Simulation summary

DFT (PBEsol) run on W3AlC2 (P6_3/mmc) finished: formation enthalpy = 0.08 eV per atom
DFT (r2SCAN) run on bismuth tellurochloride (BiTeCl) (P6_3mc) (remark: doubtful: it includes the strain energy of another functional's geometry) finished: formation enthalpy = -0.68 eV per atom; vs experimental value: formation enthalpy -165 kJ/mol, or -0.571 eV per atom (give or take 0.023, at 298 K, from vapour pressures)
RPBE run on Nb2HfCN2 (I4/mmm) (remark: doubtful: it includes the strain energy of another functional's geometry) finished: formation enthalpy = -0.90 eV per atom
PW91 run on KBiO2 (R-3m) (remark: doubtful: it includes the strain energy of another functional's geometry) finished: formation enthalpy = -1.35 eV per atom
DFT (PBE) run on hafnium germanate (HfGeO4) (Pmmn) finished: formation enthalpy = -2.29 eV per atom
DFT (r2SCAN) run on SrAl2HfO6 (P4/mmm) finished: formation enthalpy = -3.26 eV per atom
DFT (PBE) run on Li2SbTaO6 (R3) finished: formation enthalpy = -2.15 eV per atom
PBE+rVV10L run on divanadium nitride (V2N) (I4_1/amd) (remark: doubtful: it includes the strain energy of another functional's geometry) finished: formation enthalpy = -0.91 eV per atom; vs experimental value: V2N (P-31m): formation enthalpy -264.5 kJ/mol (298 K)
DFT (PBEsol) run on Sc2InN3 (C2/m), C2/m atomic arrangement with 39% mixed pairs finished: formation enthalpy = -1.31 eV per atom
DFT (PBEsol) run on Ca3ZrCAs2 (P-6m2) finished: formation enthalpy = -0.55 eV per atom
DFT (PBEsol) run on ordered PbSe0.25S0.75 (Pm-3m) finished: formation enthalpy = -0.53 eV per atom
DFT (PBE) run on Cs2Mg3N2Se (P6/mmm) finished: formation enthalpy = -0.31 eV per atom
DFT-LDA run on Li8TiO6 (P6_3cm) finished: formation enthalpy = -2.43 eV per atom
WC run on Y2GaAlN4 (P3m1) (remark: doubtful: it includes the strain energy of another functional's geometry) finished: formation enthalpy = -1.11 eV per atom
DFT (PBEsol) run on SnCdGe2P4 (Cm) finished: formation enthalpy = 0.19 eV per atom
RPBE run on Ba2Fe2OS2F2 (I4/mmm) (remark: doubtful: it includes the strain energy of another functional's geometry) finished: formation enthalpy = -2.15 eV per atom
vdW-DF2 run on SnGe2SiO8 (C2/m) (remark: doubtful: it includes the strain energy of another functional's geometry) finished: formation enthalpy = -1.66 eV per atom
DFT (PBE) run on rhombohedral LaGaO3 (R-3c), started as R-3c finished: formation enthalpy = -2.64 eV per atom
DFT (PBEsol) run on PbGe2Si7 (R3m) finished: formation enthalpy = 0.15 eV per atom
DFT (PBE) run on Pb6SeS2Te3 (P31m) finished: formation enthalpy = -0.35 eV per atom
DFT (PBEsol) run on epsilon-tantalum nitride (P-62m) finished: formation enthalpy = -1.37 eV per atom; vs experimental value: TaN (phase not stated): formation enthalpy -252.4 kJ/mol (298 K)
DFT (PBEsol) run on PbSi5C2Ge4 (Cm) (remark: doubtful: it includes the strain energy of another functional's geometry) finished: formation enthalpy = 0.31 eV per atom
DFT (PBE) run on YCoGe5 (P4/mmm) finished: formation enthalpy = -0.24 eV per atom
DFT-LDA run on SrGa2TiO6 (R32) (remark: doubtful: it includes the strain energy of another functional's geometry) finished: formation enthalpy = -2.59 eV per atom
RPBE run on HfTi2TaSi4 (Pmmm) (remark: doubtful: it includes the strain energy of another functional's geometry) finished: formation enthalpy = -0.38 eV per atom
MACE-MPA-0 (machine-learned potential) run on CuCo3 (P4/mmm) finished: formation enthalpy = 0.09 eV per atom
rev-vdW-DF2 run on Ge2BiSbTe5 (R3m) finished: formation enthalpy = -0.12 eV per atom
DFT-LDA run on ordered Ge0.5Si0.5S2 (P-4m2) finished: formation enthalpy = -0.53 eV per atom
SevenNet-0 (machine-learned potential) run on zirconium monogermanide (ZrGe) (Fm-3m) finished: formation enthalpy = -0.74 eV per atom
DFT-LDA run on In2Sb2SeTe5 (Cm) finished: formation enthalpy = -0.22 eV per atom
MACE-MPA-0 (machine-learned potential) run on Hf2TiVSi4 (Pmm2) finished: formation enthalpy = -0.41 eV per atom
DFT (PBEsol) run on HfSi (Cmmm) finished: formation enthalpy = -0.54 eV per atom; vs experimental value: HfSi (Pnma): formation enthalpy -34 kcal/mol (298 K, listed as formation energy)